{"compound": "monoclinic FrRbVS3", "space_group": "C2/m, no. 12", "method": "HSE06", "calculated direct band gap [eV]": 2.15, "calculated band gap in the presence of spin-orbit coupling [eV]": 2.04, "calculated minimum direct band gap with spin-orbit coupling [eV]": 2.15}
{"compound": "monoclinic Rb2TiOs3O12", "space_group": "C2, no. 5", "method": "HSE06", "calculated direct band gap [eV]": 0.87}
{"compound": "monoclinic Rb6HCl5", "space_group": "C2/m, no. 12", "method": "r2SCAN+rVV10", "calculated direct band gap [eV]": 4.19}
{"compound": "trigonal RbSnAs", "space_group": "P3m1, no. 156", "method": "HSE06", "calculated direct band gap [eV]": 0.74, "calculated band gap in the presence of spin-orbit coupling [eV]": 0.68, "calculated minimum direct band gap with spin-orbit coupling [eV]": 0.71}
{"compound": "tetragonal PaI4F", "space_group": "I4/m, no. 87", "method": "HSE06", "calculated direct band gap [eV]": 2.46, "calculated band gap in the presence of spin-orbit coupling [eV]": 2.08, "calculated minimum direct band gap with spin-orbit coupling [eV]": 2.21}
{"compound": "K2NaInSb2", "space_group": "Cmce", "method": "HSE06", "calculated direct band gap [eV]": 1.27, "calculated band gap in the presence of spin-orbit coupling [eV]": 1.09, "calculated minimum direct band gap with spin-orbit coupling [eV]": 1.09}
{"compound": "shirokshinite (K0.5Na0.5MgSi2O5F)", "method": "HSE06", "calculated direct band gap [eV]": 7.27, "calculated band gap in the presence of spin-orbit coupling [eV]": 7.27}
{"compound": "tetragonal germanium(II) sulfide", "space_group": "I4/m, no. 87", "method": "HSE06", "calculated direct band gap [eV]": 2.24, "calculated band gap in the presence of spin-orbit coupling [eV]": 1.86, "expt.": "GeS (Pnma): smallest direct gap 1.59 eV (single crystal, 295 K, photoreflectance), band gap 1.6 eV"}
{"compound": "monoclinic AgP3O8", "space_group": "C2/m, no. 12", "method": "HSE06", "calculated direct band gap [eV]": 4.95, "calculated band gap in the presence of spin-orbit coupling [eV]": 4.85}
{"compound": "K5InO4", "space_group": "Pmmn", "method": "HSE06", "calculated direct band gap [eV]": 3.32, "calculated band gap in the presence of spin-orbit coupling [eV]": 3.24}
{"compound": "trigonal KPbSnBr6", "space_group": "P-31c, no. 163", "method": "r2SCAN+rVV10", "calculated direct band gap [eV]": 1.60, "calculated band gap in the presence of spin-orbit coupling [eV]": 0.31}
{"compound": "monoclinic NH4VBP2O8(OH)", "space_group": "P21/c, no. 14", "method": "HSE06", "calculated direct band gap [eV]": 3.43}
{"compound": "triclinic C12H16N2O4", "space_group": "P-1, no. 2", "method": "HSE06", "calculated direct band gap [eV]": 2.59, "calculated band gap in the presence of spin-orbit coupling [eV]": 2.59}
{"compound": "tetragonal Rb3SeF7", "space_group": "P4/mbm, no. 127", "method": "HSE06", "calculated direct band gap [eV]": 5.87, "calculated band gap in the presence of spin-orbit coupling [eV]": 5.67}
{"compound": "Cs2ZrIBr5", "space_group": "I4mm", "method": "HSE06", "calculated direct band gap [eV]": 3.24, "calculated band gap in the presence of spin-orbit coupling [eV]": 2.97, "calculated minimum direct band gap with spin-orbit coupling [eV]": 2.97}
{"compound": "Cs5I4Cl", "space_group": "Immm", "method": "HSE06", "calculated direct band gap [eV]": 4.97, "calculated band gap in the presence of spin-orbit coupling [eV]": 4.65, "calculated minimum direct band gap with spin-orbit coupling [eV]": 4.65}
{"compound": "rhombohedral RbTl2AsBr6", "space_group": "R-3, no. 148", "method": "HSE06", "calculated direct band gap [eV]": 3.88, "calculated band gap in the presence of spin-orbit coupling [eV]": 3.51, "calculated minimum direct band gap with spin-orbit coupling [eV]": 3.75}
{"compound": "Rb3LaPu2Te6", "space_group": "C2/m", "method": "HSE06", "calculated direct band gap [eV]": 2.23}
{"compound": "rhombohedral Ba2InMoO6", "space_group": "R-3m, no. 166", "method": "HSE06", "calculated direct band gap [eV]": 1.60}
{"compound": "monoclinic Cs2Tl3Cl5", "space_group": "C2/m, no. 12", "method": "r2SCAN+rVV10", "calculated direct band gap [eV]": 3.11, "calculated band gap in the presence of spin-orbit coupling [eV]": 2.95}
{"compound": "orthorhombic Rb2P3", "space_group": "Fmmm, no. 69", "method": "r2SCAN+rVV10", "calculated direct band gap [eV]": 0.93}
{"compound": "monoclinic NaZnZr2F11", "space_group": "C2/m, no. 12", "method": "GW (G₀W₀@r2SCAN)", "calculated direct band gap [eV]": 10.63, "QP weight at the VBM": 0.80, "quasiparticle residue at the bottom of the conduction band": 0.84, "calculated band gap in the presence of spin-orbit coupling [eV]": 10.57, "calculated minimum direct band gap with spin-orbit coupling [eV]": 10.62}
{"compound": "boric oxide-I", "method": "HSE06", "calculated direct band gap [eV]": 8.71, "calculated band gap in the presence of spin-orbit coupling [eV]": 8.46, "expt.": "band gap 9.0 eV (α, hexagonal)"}
{"compound": "CaTi4O8", "space_group": "C2/m", "method": "HSE06", "calculated direct band gap [eV]": 1.53}
{"compound": "cubic TiRuOsSi", "space_group": "F-43m, no. 216", "method": "r2SCAN", "calculated direct band gap [eV]": 0.70, "calculated band gap in the presence of spin-orbit coupling [eV]": 0.00}
{"compound": "trigonal ordered Cs1.5Rb0.5CoCl4", "space_group": "P-3m1, no. 164", "method": "HSE06", "calculated direct band gap [eV]": 4.74}
{"compound": "trigonal CsYCdCl6", "space_group": "P312, no. 149", "method": "r2SCAN+rVV10", "calculated direct band gap [eV]": 4.84}
{"compound": "monoclinic Ba2Fe2Ti4O13", "space_group": "C2/m, no. 12", "method": "HSE06", "calculated direct band gap [eV]": 3.85}
{"compound": "rhombohedral Na3U3SnS8", "space_group": "R-3m, no. 166", "method": "HSE06", "calculated direct band gap [eV]": 0.81}
{"compound": "Cs2RbYCl6", "space_group": "Pmmn", "method": "HSE06", "calculated direct band gap [eV]": 6.35, "calculated band gap in the presence of spin-orbit coupling [eV]": 6.34}
{"compound": "monoclinic Zn3(PO4)2·H2O", "space_group": "P21/c, no. 14", "method": "HSE06", "calculated direct band gap [eV]": 5.56, "calculated band gap in the presence of spin-orbit coupling [eV]": 5.56}
{"compound": "Ca6HfO8", "space_group": "Fm-3m", "method": "GW (G₀W₀@r2SCAN)", "calculated direct band gap [eV]": 6.99, "QP weight at the VBM": 0.78, "quasiparticle residue at the bottom of the conduction band": 0.84, "calculated band gap in the presence of spin-orbit coupling [eV]": 6.95, "calculated minimum direct band gap with spin-orbit coupling [eV]": 6.95}